ε-Cu3Sn (Pmmn), (001)-oriented surface, 9.6 Å slab / PBEsol / computed VBM–CBM gap 0.00 eV [measured: bulk Cu3Sn (Cmcm): band gap = 0 eV (metallic, no gap)]
trigonal CoAl2 (P-3m1), (11-20)-oriented surface, 5.5 Å slab / PBEsol / mean nearest-neighbour (NN) spacing 2.364 Å / slab thickness between the outermost nuclei 4.271 Å / shortest interatomic contact 2.315 Å
trigonal ordered TaS0.5Se1.5 (P3m1), I replacing Se (ISe) (site 3 of 3), 1 of 12 replaced / LDA (remark: doubtful: it includes the strain energy of another functional's geometry) / substitution energy -0.22 eV
orthorhombic LaRhO3 (Pnma), Sr replacing La (SrLa), 25% Sr substitution / PW91 (remark: doubtful) / net spin magnetic moment per cell 0.221 μB / maximum local spin moment 0.042 μB
CuAl4 (Immm) / LDA / density of states N(E) averaged over approximately EF ± 0.2 eV 0.387 states/eV per atom
L10 NiMn / WC / density of states N(E) averaged over approximately EF ± 0.4 eV 0.729 states/eV per atom / spin polarisation near the Fermi level -38.68 % / maximum local spin moment 3.473 μB
In3PAsSb (Imm2) / AM05 (remark: doubtful: it includes the strain energy of another functional's geometry) / ΔHf -0.13 eV/atom
MgIn2TiN4 (P-6m2) / PBEsol / hole eff. mass (directional harmonic avg.) 0.381 m_e / VRH shear modulus G 50.58 GPa / VRH-averaged elastic modulus E 136.6 GPa / elastic stiffness constant C11 239.4 GPa / elastic stiffness constant C12 187.8 GPa / elastic stiffness constant C13 92.28 GPa
orthorhombic MoReS2Te2 (Imm2), (110)-oriented surface, 5.1 Å slab / r2SCAN / electron work function 4.69 eV
trigonal Ti3Nb3Al2C4 (P3m1), Sc replacing Ti (ScTi) (site 2 of 3), 11.1% Sc substitution / PBEsol / density of states N(E) averaged over approximately EF ± 0.4 eV 0.308 states/eV per atom
trigonal ordered ZnS0.5Se0.5 (P3m1), (11-20)-oriented surface, 7.9 Å slab / HSE06@PBE / valence band maximum below the vacuum level 6.74 eV
orthorhombic ordered SnS1.5Se0.5 (Ima2), Bi replacing Se (BiSe), 1 of 4 replaced / SCAN (remark: doubtful: it includes the strain energy of another functional's geometry) / substitution energy 1.72 eV